Computed values

GGA-PBE predicts that BeMn₂S₂Se in #156 (at the lattice parameters of BeZn₂S₂Se) has a net moment of 1.6 μB/atom. rev-vdW-DF2 gives ordered Sn₀.₂Ge₀.₈S₀.₂Te₀.₈ in #160 (+0.5% axial strain in the [11-20] direction) a calculated band gap of 0.5 eV. PET-OMat-S+D3(BJ) (machine-learned potential) gives ordered W₀.₅Mo₀.₅SSe in #187 (biaxial ε∥ = -1.5%, (0001) plane) (remark: without LO-TO splitting) a top optical phonon of 458 cm-1. GGA-PBE gives stannic oxide (SnO₂) in #180 (remark: doubtful) a hole mass (harmonic mean over directions) of 6.512 m_e. vdW-DF-C09 predicts that Ag₂MgSc in #225 has a bulk modulus of 87 GPa. vdW-DF-cx gives cubic perovskite lead metagermanate (-1% axial strain in the [001] direction) a volume of 12 Å³/atom. In the lab, unstrained PbGeO3 (R-3) shows a volume of 17.08 Å³/atom (293 K, diffraction). LDA gives ordered Mg₀.₅Zn₀.₅O in #115 (under +3.6% shear between [100] and [001]) an energy relative to the unstrained cell of 3.396 meV/atom and a shear stress of 2.640 GPa. GGA-PBEsol gives a two-dimensional (2D) nanosheet of F₆SnZr (strained +0.5% along both in-plane axes) an ionization energy of 7.0 eV. BLYP gives Nb2MoVO8 in Pm a net moment of 0.2 μB/atom. GGA-PBE gives NbO₆Sr₂Ti in #123 a density of states within about 0.2 eV of the Fermi level of 0.206 states/eV per atom. rVV10 gives rhombohedral CrCl3 in R-3 a density of 2.963 g/cm³, a mean distance to the nearest neighbour of 2.365 Å, a lattice constant a of 5.983 Å, a lattice constant c of 17.17 Å and a mean distance from the Cr site to its 6 nearest neighbours of 2.366 Å. Experimentally, it has a = 5.942, c = 17.333 Å (rhombohedral, single crystal, hexagonal axes, below 240 K transition, X-ray diffraction). Experimentally, CrCl3 (hexagonal) has a density of 2.87 g/cm³ (298 K). GGA-PBE predicts that a two-dimensional (2D) nanosheet of germanium monosulfide (GeS) (strained -2% along both in-plane axes) has an electron affinity of 3.4 eV. GGA-PBEsol predicts that LiNbS₄Sc in #10 has a lattice constant a of 6.083 Å, a lattice constant b of 3.471 Å, a lattice constant c of 6.367 Å, a density of 3.520 g/cm³, a mean distance to the nearest neighbour of 2.483 Å and a β of the conventional cell of 106.6 °. GGA-PBE predicts that ordered Cu₃Sn₀.₅Si₀.₅ in #25 (remark: doubtful: it includes the strain energy of another functional's geometry) has an energy of formation of 0.0 eV/atom. LDA predicts that Cl₂Cr₂OS in #25 has a largest spin moment on one atom of 3.205 μB. GGA-PBEsol predicts that AlSb in Pa-3 has an energy of formation of 0.0 eV/atom. Experimentally, AlSb (zincblende, F-43m) has a formation enthalpy of -50.4 kJ/mol, or -0.261 eV/atom (298.15 K). GGA-PBE gives GaInN₃Y in #44 (at the lattice parameters of YInAlN₃) a calculated smallest direct gap of 0.773 eV. AM05 predicts that HfNbCrN3 in P3m1 has a density of states within about 0.2 eV of the Fermi level of 0.366 states/eV per atom, a spin polarisation near the Fermi level of -7.29 % and a largest spin moment on one atom of 2.181 μB. revTPSS predicts that ordered Ba₀.₅Sr₀.₅HfO₃ in #123 (ε_biax = +2% in the (001) plane, all other strains zero) has a mean electron mass of 0.49 m_e. GGA-PBEsol gives gamma-iron (remark: not the ground state; doubtful) a volume of 10 Å³/atom. As measured, it has a volume of 11.89 Å³/atom (diffraction). GGA-PBE predicts that NiRuSiV in #119 (16 GPa) has a lattice constant a of 4.171 Å, a lattice constant c of 5.432 Å, a density of 8.393 g/cm³, a mean distance to the nearest neighbour of 2.489 Å and a mean distance from the Ru site to its 10 nearest neighbours of 2.534 Å. r2SCAN+SOC predicts that Hf₂Li in #139 has a density of states within about 0.2 eV of the Fermi level of 0.527 states/eV per atom and a mean Fermi velocity of 3.808 10⁵ m/s. GGA-PBEsol predicts that ordered W₀.₅Mo₀.₅ in #40 (biaxial ε∥ = +2.4%, (010) plane) has a lattice constant a of 5.119 Å, a lattice constant b of 6.947 Å, a lattice constant c of 7.274 Å, a density of 14.37 g/cm³, a mean distance to the nearest neighbour of 2.585 Å and a shortest distance from Mo to its first shell of neighbours of 2.514 Å. r²SCAN predicts that AgCd2FeTe4 in Cm has a net moment of 0.6 μB/atom. LDA predicts that zinc blende hafnium monocarbide in #216 has a Poisson's ratio (Hill average) of 0.432. In the lab, HfC (Fm-3m) shows a Poisson's ratio of 0.166 (polycrystal, 95% dense, 298 K). GGA-PBEsol gives Ga2PN in Ima2 (C2 order) a density of 4.944 g/cm³, a mean distance to the nearest neighbour of 2.072 Å, a lattice constant a of 7.010 Å, a lattice constant b of 7.066 Å and a lattice constant c of 10.01 Å. LAK predicts that cesium auride (CsAu) in #221 (at the lattice parameters of RbAu) has a calculated band gap of 1.4 eV. Experimentally, unstrained CsAu (CsCl type, Pm-3m) has an optical gap of 2.6 eV (298 K). GGA-PBEsol gives a two-dimensional (2D) nanosheet of HfS₂Se₂Sn a mean distance to the nearest neighbour of 2.564 Å, a height between the outermost atoms of 3.083 Å, a lattice constant a of 3.651 Å, a lattice constant b of 6.512 Å and a mean distance from the Sn site to its 6 nearest neighbours of 2.655 Å. GGA-PBE predicts that ordered Hf₀.₂₅Ti₀.₇₅O₂ in #71 has an energy of formation of -3.1 eV/atom. rev-vdW-DF2 predicts that cotunnite-type tin(II) chloride in #62 has a longest distance from Sn to its first shell of neighbours of 3.223 Å. GGA-PBEsol predicts that CMnNb in #30 (ε = +3.6% along [001], all other strain components zero) has a mean distance to the nearest neighbour of 2.059 Å, a shortest distance from C to its first shell of neighbours of 2.044 Å and a longest distance from C to its first shell of neighbours of 2.150 Å. PBE+U predicts that K₂NiO₆Te₂ in #166 has a net moment of 0.0 μB/atom.